Simulation summary

K3 La2 Pm1 Te6 (space group C2/m, no. 12) was studied in hybrid DFT (HSE06) (remark: 4f levels left out), where its computed VBM–CBM gap equals 2.09 eV.

Within hybrid DFT (HSE06), Cs2 Np1 Pa1 Se4 (space group P2/m, no. 10) is found to have a computed VBM–CBM gap of 0.00 eV.

C16H16N2O2S2 (space group C2/c, no. 15) was studied in hybrid DFT (HSE06), where its computed VBM–CBM gap equals 4.81 eV.

C6H16Br4CuN2 (space group P-1, no. 2) was studied in r²SCAN+rVV10, where its computed VBM–CBM gap equals 0.84 eV.

Within hybrid DFT (HSE06), Cl6 Np1 Rb2 (space group Fm-3m, no. 225) is found to have a computed VBM–CBM gap of 3.59 eV.

Co3 Ru1 Sc4 (space group P4/mmm, no. 123) was studied in DFT (r2SCAN), where its computed VBM–CBM gap equals 0.00 eV.

Within hybrid DFT (HSE06), Cd1 Cl8 Pb2 Sr1 (space group P2/m, no. 10) is found to have a computed VBM–CBM gap of 4.23 eV.

Within r²SCAN+rVV10, Au2S (space group P4/nmm) is found to have a computed VBM–CBM gap of 0.00 eV.

C4H11NO4 (space group Pca21) was studied in hybrid DFT (HSE06), where its computed VBM–CBM gap equals 6.70 eV.

Within hybrid DFT (HSE06), Cs9 O4 Sc1 (space group I4/mcm, no. 140) is found to have a computed VBM–CBM gap of 0.00 eV.

Sc2GaF9 (space group P-3m1) was studied in GW (G₀W₀@r²SCAN), where its computed VBM–CBM gap equals 11.69 eV.

Within hybrid DFT (HSE06), As1 In1 Rb1 (space group C2/m, no. 12) is found to have a computed VBM–CBM gap of 0.91 eV.

TiTaNb (space group Fmm2) was studied in DFT (r2SCAN), where its computed VBM–CBM gap equals 0.00 eV.

Within hybrid DFT (HSE06), SrNpTiO6 (space group P-31c) is found to have a computed VBM–CBM gap of 3.62 eV.

Co1 F6 Ir1 (space group R-3, no. 148) was studied in hybrid DFT (HSE06), where its computed VBM–CBM gap equals 1.92 eV.

Pd3RhTe2 (space group Ibam) was studied in DFT (r2SCAN), where its computed VBM–CBM gap equals 0.00 eV.

Within hybrid DFT (HSE06), C40H16Br2N8O2 (space group C2, no. 5) is found to have a computed VBM–CBM gap of 1.60 eV.

NiSbS (nickel antimony sulfide) (space group P213, no. 198) was studied in hybrid DFT (HSE06), where its computed VBM–CBM gap equals 0.00 eV. Experiment gives it a band gap of 0 eV (metallic, no gap).

Within DFT (r2SCAN), Sc3Ru2Ge (space group P4/mmm) is found to have a computed VBM–CBM gap of 0.00 eV.

Within hybrid DFT (HSE06), La2 Ni1 O6 Ru1 (space group P21/c, no. 14) is found to have a computed VBM–CBM gap of 1.66 eV.

Ce1 S3 Sr1 (space group Pnma, no. 62) was studied in hybrid DFT (HSE06), where its computed VBM–CBM gap equals 1.53 eV.

O16 Rh3 Ru1 Sr8 (space group I-4, no. 82) was studied in hybrid DFT (HSE06), where its computed VBM–CBM gap equals 0.82 eV.

Ba8 Fe1 Nb6 O24 (space group C2/m, no. 12) was studied in hybrid DFT (HSE06), where its computed VBM–CBM gap equals 1.97 eV.

Within hybrid DFT (HSE06), Ag2Sc2ZrS6 (space group P-31m) is found to have a computed VBM–CBM gap of 1.72 eV.